First-principles data

1. α-WCl6: HSE06+D3 computed Eg 2.78 eV
2. Pb3Mg2Se5 (lead magnesium selenide) (No. 166), +2% biaxial strain in the (11-20) plane: hybrid DFT (HSE06) computed minimum direct band gap 1.168 eV, strain-induced change in total energy 5.910 meV/atom, average in-plane stress (σxx + σyy)/2 (tensile > 0) 1.831 GPa
3. Ag2Te (silver telluride) (No. 63): DFT (r2SCAN) V/N 26.7 Å3/atom; vs experimental value: Ag2Te (P21/c): volume 22.56 Å³/atom (297 K, diffraction)
4. Ba3Fe2GeO9 (P-3m1), on the lattice of Ba3Fe2SnO9: HLE17 D(E) averaged from about 0.4 eV below to about 0.4 eV above EF 0.360 states/eV per atom, spin polarization P close to the Fermi level -43.29 %, maximum local spin moment 3.651 μ_B
5. NaO2Br (No. 15), on the lattice of NaO2Cl: v2-sregTM hole effective mass (harmonic mean over directions) 3.295 m₀
6. SiTe (C2): HSE06+D3 computed Eg 0.86 eV; vs experimental value: SiTe (amorphous): optical gap 1.24 eV (mobility edge to mobility edge transition, pump-probe reflectivity)
7. ordered MoS0.75Se0.25Te (No. 156), +3% biaxial strain in the (0001) plane: rev-vdW-DF2 lattice constant a 3.459 Å, c 26.15 Å, mass per unit volume 6.552 g/cm^3, mean nearest-neighbour distance 2.609 Å, shortest Mo–neighbor distance in the first coordination shell 2.475 Å, longest Mo bond length in the first coordination shell 2.719 Å
8. intermetallic Sc2Pd2Pb (No. 127), +1.5% biaxial strain in the (110) plane: hybrid DFT (HSE06) V/N 19.8 Å3/atom
9. Ir8Li3ZnGe4 (I4/mmm): MACE-MPA-0 (machine-learned potential) V/N 13.4 Å3/atom
10. USiS (No. 129): MACE-MPA-0 (machine-learned potential) elastic stiffness c44 63.57 GPa, Voigt-Reuss-Hill Poisson ratio ν_VRH 0.172, polycrystalline longitudinal sound velocity 4.348 km/s, polycrystalline shear wave velocity 2.735 km/s, ΘD (elastic) 337.9 K
11. intermetallic Fe2Co2Cu5Au3 (No. 8): PET-OMat-S (machine-learned potential) incompressibility 144 GPa
12. C4H10F4GeS2 (P21/c): HSE06+D3 computed Eg 5.94 eV